Task: estimate the PET-OMAD-S (machine-learned potential) result for AlY2N3 (C2/m).
Answer: ΔEf -1.43 eV atom⁻¹

Q: What does WC give for rhombohedral Sb (R-3m) (remark: doubtful)?
A: The density of electronic states g(E) within roughly 0.4 eV on either side of the Fermi level is 0.163 states/eV per atom.

Q: What does PBE+U give for Cr4Co3AgO12 (Im-3)?
A: The highest spin magnetic moment among all atomic sites is 2.820 Bohr magnetons.

Q: What does PBEsol0 give for In4AlAs5 (R3m)?
A: The calculated lowest direct band-gap energy E_dir is 1.087 eV.

As measured, unstrained BN (hexagonal, AA' stacking, P63/mmc) has a highest zone-centre phonon of 1367 cm⁻¹ (infrared spectroscopy).
Q: What does revPBE+D3 give for w-BN (P6_3mc) (+2.4% biaxial strain in the (0001) plane) (remark: without LO-TO splitting)?
A: The highest optical phonon frequency at Γ is 1095 cm-1.

Task: estimate the GGA-PBE result for OsPbAs2 (R3m) (at 4 GPa).
Answer: density of electronic states g(E) within roughly 0.2 eV on either side of the Fermi level 0.708 states/eV per atom and avg. Fermi velocity vF 4.333 10⁵ m/s

Q: What does GGA-PBEsol give for Cd5CuO6 (P31m)?
A: The ΔEf is -0.86 eV atom⁻¹.

Task: estimate the optB88-vdW result for Sn4S2SeTe (C2/m) (+1% biaxial strain in the (100) plane).
Answer: V/N 27.8 Å³ per atom

Q: What does GGA-PBEsol give for Ge2Si9C (P3m1)?
A: The V/N is 18.8 Å³ per atom.

Q: What does MEAM (force field) give for Mn3Fe3Ni2 (P4mm) (remark: without LO-TO splitting)?
A: The highest optical phonon frequency at Γ is 246 cm-1.

Q: What does GGA-PBE give for SnZr2Ba3O9 (P-3m1)?
A: The ΔEf is -2.97 eV atom⁻¹.

Q: What does GGA-PBEsol give for CuCo3 (P-6m2)?
A: The net magnetization is 1.16 μB per atom.

Task: estimate the r2SCAN+D3(BJ)-ATM result for Al2LuLaO6 (P4/mmm) (remark: without LO-TO splitting).
Answer: highest optical phonon frequency at Γ 847 cm-1

Q: What does revPBE give for NaLiCr2F8 (Immm) (+2.4% biaxial strain in the (100) plane)?
A: The net magnetization is 0.50 μB per atom.

Task: estimate the SevenNet-l3i5 (machine-learned potential) result for HfSi3O8 (P2/m).
Answer: ΔEf -2.72 eV atom⁻¹

Task: estimate the PET-OMat-S (machine-learned potential) result for AlScP2 (P3m1) (remark: without LO-TO splitting).
Answer: highest optical phonon frequency at Γ 377 cm-1

Q: What does rev-vdW-DF2 give for ScGe2SbTe5 (P3m1) (+1% biaxial strain in the (0001) plane) (remark: doubtful)?
A: The electron effective mass m* is 0.27 m_0.

Task: estimate the DFT-LDA result for rutile VO2 (P42/mnm).
Answer: density of electronic states g(E) within roughly 0.2 eV on either side of the Fermi level 0.652 states/eV per atom, spin polarization around the Fermi energy 56.52 % and highest spin magnetic moment among all atomic sites 0.827 Bohr magnetons

In experiments on Na2MoO4 (Fd-3m), the volume is 13.50 Å³/atom (298 K, diffraction).
Q: What does GGA-PBE give for Na2MoO4 (Fd-3m)?
A: The V/N is 14.0 Å³ per atom.

Task: estimate the GGA-PBEsol result for an atomically thin sheet of Bi2Te2Se (+1.6% biaxial strain in its plane).
Answer: electron effective mass m* 0.08 m_0

Task: estimate the PW91 result for L12 Cu3Pt.
Answer: density of electronic states g(E) within roughly 0.2 eV on either side of the Fermi level 0.417 states/eV per atom, polycrystalline shear modulus in the Voigt-Reuss-Hill approximation 50.10 GPa, aggregate Young's modulus Y (VRH) 136.2 GPa, C11 199.0 GPa, C12 142.4 GPa and C44 73.36 GPa

Q: What does DFT-LDA give for YLa (R3m)?
A: The density of electronic states g(E) within roughly 0.2 eV on either side of the Fermi level is 1.366 states/eV per atom.

Q: What does rev-vdW-DF2 give for SnTiW2S8 (P-6m2)?
A: The density of electronic states g(E) within roughly 0.4 eV on either side of the Fermi level is 0.226 states/eV per atom.

Task: estimate the PBE+D3(BJ) result for PtZrS4 (P2/m) (+3% uniaxial strain along [001]).
Answer: lowest optical phonon frequency at Γ (imaginary shown as negative) -121.5 cm-1

Task: estimate the GGA-PBE result for 4H-SiC (started as P63mc).
Answer: relative energy E_rel (reference: P3m1 structure) -0.77 meV/atom

Q: What does GGA-PBE give for Zn2CdTe3 (C222_1) (+2.25% biaxial strain in the (100) plane)?
A: The directional harmonic mean hole mass ⟨1/mh*⟩⁻¹ is 0.151 m_0, the strain-induced change in total energy is 4.676 meV/atom and the avg. in-plane stress (+ = tension) is 1.087 GPa.

Task: estimate the GGA-PBE result for ordered Hf0.5Zr0.5O2 (Pc) (remark: doubtful).
Answer: directional harmonic mean hole mass ⟨1/mh*⟩⁻¹ 1.929 m_0

Task: estimate the r²SCAN result for Fe6Ru (C2/m).
Answer: density of electronic states g(E) within roughly 0.2 eV on either side of the Fermi level 0.674 states/eV per atom, spin polarization around the Fermi energy -2.05 % and highest spin magnetic moment among all atomic sites 2.691 Bohr magnetons

Q: What does GGA-PBEsol give for Co2Ru2NbTa (Imm2)?
A: The V/N is 13.7 Å³ per atom.

In the lab, SiO2 (quartz, P3121) at ambient pressure shows a refractive index of 1.55 (rounded) and a size of the birefringence of 0.00891 (single crystal, at 750 nm). In the lab, SiO2 (α-quartz, P3121) at ambient pressure shows an electronic permittivity of 2.4.
Q: What does GGA-PBE give for quartz (SiO2) (P3_221) (at 6 GPa)?
A: The lowest optical phonon frequency at Γ (imaginary shown as negative) is 139.6 cm-1, the relative permittivity εr (electronic contribution, averaged over directions) is 2.608, the orientationally averaged refractive index in the long-wavelength limit is 1.615 and the ne − no is 0.013.

Task: estimate the PET-OMat-S (machine-learned potential) result for Al2Au2BaK (Cm).
Answer: compression modulus 32 GPa

Q: What does PET-OMat-S (machine-learned potential) give for HfZrTa2Si4 (Pm)?
A: The lowest optical phonon frequency at Γ (imaginary shown as negative) is 112.1 cm-1.